Within r2SCAN meta-GGA, TiHf₃Sc₆N₈ [Cm] is found to have a density of 7.028 g/cm³, a mean distance to the nearest neighbour of 2.216 Å, a lattice constant a of 26.17 Å, a lattice constant b of 3.177 Å, a lattice constant c of 5.500 Å and a β of the conventional cell of 93.98 °.

A substitutional Ge impurity at the Si site (Ge_Si) in Ir₂Si [Pnma] (1/8 substitution) was studied in DFT (PBEsol), where its substitution energy equals 1.22 eV.

Within DFT (PBEsol), the (110) surface of W2MoGe3Si3 [I4mm] (6.9 Å film) is found to have a surface energy of 2.17 J/m².

the NiNbSi₂ (100) surface [P4/nmm] (7.1-Å-thick slab) was studied in DFT (PBEsol), where its density of states within about 0.2 eV of the Fermi level equals 0.767 states/eV per atom and its largest spin moment on one atom equals 0.000 μB.

AuRh₂Y₂ [P4/mbm] was studied in HSE06 hybrid DFT (remark: doubtful: it includes the strain energy of another functional's geometry), where its energy of formation equals -0.94 eV per atom.

Measurements on Cu3Pt (Pm-3m) find a formation enthalpy of -43.19 kJ/mol (powder, direct synthesis calorimetry). Cu₃Pt [I4/mmm] was studied in r2SCAN+SOC, where its energy of formation equals -0.13 eV per atom.

ordered Sn₀.₁Ge₀.₂Si₀.₇ [P1] was studied in GFN1-xTB (tight binding), where its calculated gap between filled and empty levels equals 0.157 eV.

CrCu₂S₄ [P4̄2m] was studied in HISS, where its calculated band gap equals 1.41 eV.

the Bi₂IrSc₄ (100) surface [I4/mcm] (11.0-Å-thick slab) was studied in HSE12, where its density of states within about 0.2 eV of the Fermi level equals 0.307 states/eV per atom.

Within HSE06 hybrid DFT, the TbH₂O₂Cl (010) surface [P2₁/m] (3.6-Å-thick slab) (remark: not the ground state; doubtful: the cells may differ in a second way, such as a distortion that only some of them made, so their differences needn't come from the stated change) is found to have a calculated band gap of 5.74 eV.

Within DFT (PBEsol), a neutral Ca-site vacancy (V_Ca) (next to 1 Ga and 7 Zn) in GaZn₅Ca₆ [Cmmm] (pure-element reservoirs, 36-atom supercell) is found to have a defect formation energy of 1.60 eV.

A substitutional Be impurity at the Ge site (Be_Ge) in germanium disulfide (GeS₂) [P4₂/nmc] (1/8 substitution) was studied in r2SCAN+D3(BJ) (remark: doubtful), where its lattice constant c equals 11.04 Å.